Calculated properties

crystal  space group  case  expt.  method  remark  result
Zr6PtSb2  P-62m  +3.6% biaxial strain in the (11-20) plane  -  r2SCAN  -  lattice parameter a 8.006 Å; c 3.849 Å; mass per unit volume 7.929 g cm⁻³; mean nearest-neighbor separation 2.889 Å; distance from antimony to the closest atom in its first coordination shell 2.969 Å; longest Sb–neighbour distance in the first coordination sphere 3.128 Å
W2Mo  Cmcm  -  -  r2SCAN  -  electronic DOS in a window of about ±0.2 eV centered on the Fermi energy 0.453 states/eV per atom
TaWS3Te  P3m1  +3% uniaxial strain along [1-100]  -  rVV10  without LO-TO splitting  highest-frequency Γ mode without LO–TO splitting 373 cm^-1
CuCoZnGa  F-43m  -  -  HSE06  without LO-TO splitting  highest-frequency Γ mode without LO–TO splitting 204 cm^-1
BeZn3S4  Amm2  -  -  PBEsol  -  bulk modulus B 82 GPa
Ga4AlNAs4  R3m  -  -  HSE06  -  electronic DOS in a window of about ±0.2 eV centered on the Fermi energy 0.033 states/eV per atom
Sc4GaAs5  Imm2  -  -  optB88-vdW  doubtful  m_e* 1.78 m₀
B-tantala  -  at 3 GPa  Ta2O5 (C2/c): a = 12.785, b = 4.854, c = 5.528 Å (X-ray powder diffraction, on the paper's own axes); Ta2O5 (phase not stated) at ambient pressure: density 8.24 g/cm³  r2SCAN  -  lattice parameter a 12.76 Å; unit-cell parameter b 4.830 Å; c 5.497 Å; mass per unit volume 8.952 g cm⁻³; mean nearest-neighbor separation 1.888 Å; distance from tantalum to the closest atom in its first coordination shell 1.836 Å
LaPtNiAl  R3m  -  -  PET-OMat-S (machine-learned potential)  -  second-order elastic constant C44 20.70 GPa; isotropic Poisson ratio (VRH) 0.340; aggregate compressional wave velocity V_P 3.832 km s⁻¹; speed of sound (shear waves, polycrystal) 1.889 km s⁻¹; θ_D^el 232.3 K
Ta2AgAl5  P4/mmm  -  -  SevenNet-0 (machine-learned potential)  -  cell volume per atom 16.3 Å3/atom
Ba2SrPbPt2O6  Cm  -  -  r2SCAN  -  Sr–neighbour distance averaged over the 7 closest atoms 2.627 Å; Pb–neighbour distance averaged over the 7 closest atoms 2.664 Å
InCu  P63/mmc  -  -  optB88-vdW  -  formation enthalpy 0.03 eV per atom
chalcopyrite magnesium silicon arsenide  I-42d  -  -  WC  -  formation enthalpy -0.30 eV per atom
SrMg4AsP7  P1  -  -  optB88-vdW  doubtful: it includes the strain energy of another functional's geometry  E_mix (ref. Sr5AsP7 and Mg5AsP7, both Cm) 7.44 meV/atom
RbAu5  P6/mmm  -  volume 21.30 Å³/atom (diffraction)  rev-vdW-DF2  -  cell volume per atom 22.1 Å3/atom
α-PbO2-type tin dioxide  -  -  SnO2 (P42/mnm): volume 11.92 Å³/atom (diffraction)  r²SCAN+D3(BJ)-ATM  -  cell volume per atom 11.8 Å3/atom
Ti2Cu  P21/m  -  -  r2SCAN  -  lowest zone-center optical phonon frequency (negative if imaginary) 72.09 cm^-1
Ba2AuP  R3m  -  -  PET-OMAD-S (machine-learned potential)  -  lowest zone-center optical phonon frequency (negative if imaginary) 52.64 cm^-1
Ti4AgAl3  Pmmm  -  -  HSE06  -  calculated E_g 0.00 eV
Cu2ZnPbTe4  I-42m  -  -  PBEsol  -  cell volume per atom 28.7 Å3/atom
Al4BAs3Bi2  R3m  -  -  PET-OMat-S (machine-learned potential)  without LO-TO splitting  highest-frequency Γ mode without LO–TO splitting 574 cm^-1
ScInBiO2  I4mm  -1.2% biaxial strain in the (001) plane  -  LDA  -  electronic DOS in a window of about ±0.2 eV centered on the Fermi energy 0.227 states/eV per atom
V2PtSi2  Immm  -  -  r2SCAN  -  cell volume per atom 13.7 Å3/atom
Cd3SnS3Se  R3m  -  -  r2SCAN  without LO-TO splitting  highest-frequency Γ mode without LO–TO splitting 256 cm^-1
NbCuZn  Cmcm  -  -  LDA  -  formation enthalpy 0.03 eV per atom
Ti3NbC3N  Amm2  -  -  PBEsol  -  θ_D^el 908.2 K
D022 VPd3  I4/mmm  +2% biaxial strain in the (001) plane  -  MEAM (force field)  without LO-TO splitting  highest-frequency Γ mode without LO–TO splitting 289 cm^-1
RbNbF3  Pm-3m  on the lattice of RbVF3  -  r2SCAN  doubtful: the cells may be in different spin or electronic states, so their differences needn't come from the stated change  max. Γ phonon freq. (computed cell) 598.5 cm^-1
IrPtAg2Cu6  Pm  -  -  PET-OMat-S (machine-learned potential)  -  cell volume per atom 13.8 Å3/atom
Ti6AuTe2  P-62m  -  -  PET-OMAD-S (machine-learned potential)  -  polycrystalline shear modulus in the Voigt-Reuss-Hill approximation 47.35 GPa; E_Hill 126.3 GPa; second-order elastic constant C11 200.2 GPa; second-order elastic constant C12 88.35 GPa; second-order elastic constant C13 103.3 GPa; second-order elastic constant C33 151.6 GPa
Pt4Pd6LiAu  I4/mmm  -  -  MACE-MPA-0 (machine-learned potential)  -  second-order elastic constant C44 70.95 GPa; isotropic Poisson ratio (VRH) 0.348; aggregate compressional wave velocity V_P 4.000 km s⁻¹; speed of sound (shear waves, polycrystal) 1.929 km s⁻¹; θ_D^el 259.0 K
Ag2ZnCl4  I-4  -  -  PET-OMAD-S (machine-learned potential)  -  formation enthalpy -0.73 eV per atom